First-principles data

compound & symmetry & case & method & remark & result & expt. \\
\hline
GeSe2 & #122 & - & phonons at Γ and the response to a field (r2SCAN) & - & static relative permittivity supplied to AMSET 9.3; effective polar optical phonon energy 21 meV & - \\
NaAgPdSe2 & #12 & - & HSE06 & - & calculated minimum direct band gap 1.90 eV & - \\
PbY2O2 & #139 & temperature: 1200 & PET-MAD & - & thermal expansion anisotropy (α_max − α_min along the cell axes) from 300 K to 1200 K in MD with a universal potential 13.6 10⁻⁶/K & - \\
ordered Sb2Te1.5Se1.5 & #8 & - & HSE06 & - & average in-plane hole effective mass (HSE06) 0.12 m_0 & - \\
InCr4S8 & F-43m & - & r2SCAN & - & absorption length at 30.4 nm (TDDFT) 82.4 nm; absorption length at 58.4 nm (TDDFT) 11.9 nm; 30.4 nm reflectivity calculated with time-dependent DFT 0.14 %; 58.4 nm reflectivity calculated with time-dependent DFT 13.6 %; α⁻¹(30.4 nm)/α⁻¹(58.4 nm) 6.9 & - \\
Cu2MoO5 & #12 & - & Boltzmann equation in r2SCAN+U & without scattering by spins & lattice thermal conductivity anisotropy κ_max/κ_min at room temperature (r2SCAN+U, BTE) 2.86; κ_lat along the lowest-conductivity axis (T = 300 K, BTE, r²SCAN+U) 1.17 W/mK; mean phonon thermal conductivity κph at room temperature calculated using r2SCAN with a Hubbard U correction 1.99 W/mK & - \\
wurtzite-stannite Cu2MnGeS4 & - & - & r2SCAN & - & mean free path above which phonons carry half of the heat at room temperature (Boltzmann transport, r²SCAN) 119.0 nm; 4-phonon to total scattering rate ratio for heat-carrying modes (phonon BTE, r2SCAN, 300 K) 14.2 % & - \\
Mn & #229 & - & OFR2 & - & largest site-resolved magnetic moment 1.46 μ_B; μ0M 0.00 T; magnitude of the spin polarisation of the Fermi-level density of states 0.00 %; energetic preference for ferromagnetism over the lowest-lying alternative ordering -44 meV per magnetic atom & Mn (I-43m): ordered moment 1.7 μB (for Mn) \\
downeyite (SeO2) & - & - & HSE06 & - & calculated bandgap 5.1 eV & - \\
NiNb2O6 & #15 & - & r2SCAN+U & - & modulus of rigidity (G) 27 GPa; elastic modulus 67 GPa & - \\
Cu5Ge & #189 & - & r2SCAN & - & heat of formation 0.0 eV per atom & - \\
Sn2Te5 & #166 & temperature: 300 & Boltzmann equation in r2SCAN+rVV10 & - & mean phonon Γ/ω at room temperature (r2SCAN BTE) 4.98 %; off-diagonal share of the lattice thermal conductivity at room temperature from r2SCAN Boltzmann transport 17.55 % & - \\
Cd2SnSiP4 & #82 & - & r2SCAN+rVV10 & - & average volume per atom 23 Å^3/atom & - \\
Fe5(PO4)4 & #2 & - & HSE06 & - & calculated minimum direct band gap 0.90 eV & - \\
Hf3Zn3N & #227 & - & r2SCAN & - & imaginary part of the interband dielectric function averaged over 800–2500 nm 36.7; volume-normalized absorption cross-section of a small spherical particle in water, averaged over λ = 700–1350 nm 5.6 μm² per μm³; volume-normalized absorption cross-section of a small spherical particle in water, averaged over λ = 400–700 nm 18.0 μm² per μm³ & - \\
Cu2MgSnSe4 & #82 & - & HSE06 & - & κL along a at room temperature (HSE06, BTE) 4.01 W/mK; HSE06 phonon thermal conductivity in the b direction at room temperature from Boltzmann transport theory 4.01 W/mK; HSE06 lattice thermal conductivity κ_lat in the c direction at room temperature from the phonon Boltzmann equation 4.28 W/mK; HSE06 BTE mean free path Λ50 at 50% thermal conductivity accumulation at room temperature 157.3 nm; directionally averaged lattice thermal conductivity κL of the isotopically pure crystal at room temperature from the HSE06 phonon BTE 4.14 W/mK; relative weight of the four-phonon channel in the scattering of phonons that carry heat, from HSE06-based Boltzmann transport at room temperature 15.3 % & - \\
Nb2CrB2 & #127 & - & r2SCAN & - & Ep,mid/Ep,max of the three principal plasma energies 0.88; solar absorptance of a flat surface 42 %; light transmittance τv of a layer of thickness 10 nm under daylight illumination 18 %; plasmonic quality factor −ε1/ε2 at 633 nm 0.00; R(633 nm) 55 %; variation of reflectance R with polarisation at 633 nm 2 points & - \\
CuSbTe2 & #62 & - & r2SCAN+rVV10 & - & total magnetic moment per atom 0.0 μB/atom & - \\
CuMn2S4 & Fd-3m & - & r2SCAN & - & calculated bandgap 0.0 eV & - \\
YSnGe & #63 & - & Eliashberg theory (on r2SCAN's linear response, with PBEsol's spin-orbit correction) & - & λep⟨(ħω)²⟩ in r²SCAN, including any correction for spin–orbit coupling 108 meV²; α²F-weighted log-average phonon energy from r2SCAN, including any correction for SOC 12.8 meV & - \\
Sr3MgZn3 & Imm2 & spin-orbit: if heavy & r2SCAN & - & r2SCAN square-wire resistivity ρ (w = 8 nm, T = 300 K, any SOC correction included) 40.2 micro-ohm cm & - \\
VMo7 & #123 & - & r2SCAN & - & total magnetic moment per atom 0.0 μB/atom & - \\
ZnO & P63mc & temperature: 300, grain: 50 & Boltzmann equation in PET-MAD, on a structure that the potential relaxed and DFT didn't & - & average phonon thermal conductivity at room temperature from Boltzmann transport with an ML potential 54.01 W/mK; lattice thermal conductivity along the most conductive direction at room temperature from the Boltzmann transport equation with a machine-learned potential 63.03 W/mK; lattice thermal conductivity along the least conductive direction at room temperature (BTE, machine-learned potential) 49.50 W/mK; lattice thermal conductivity anisotropy ratio κ_max/κ_min at room temperature (BTE, machine-learned potential) 1.27; Tr(κL)/3 of the isotope-pure crystal at room temperature from the phonon Boltzmann equation with an ML interatomic potential 60.51 W/mK; MLIP-predicted mean relative line width of the phonon modes at room temperature from the Peierls-Boltzmann equation 0.70 % & ZnO (wurtzite, P63mc): thermal conductivity 60 W/(m K) (300 K) \\
α-SnWO4 & - & - & r2SCAN, averaged at 300 K, over all directions & - & average effective mass of holes 2.81 m_0 & - \\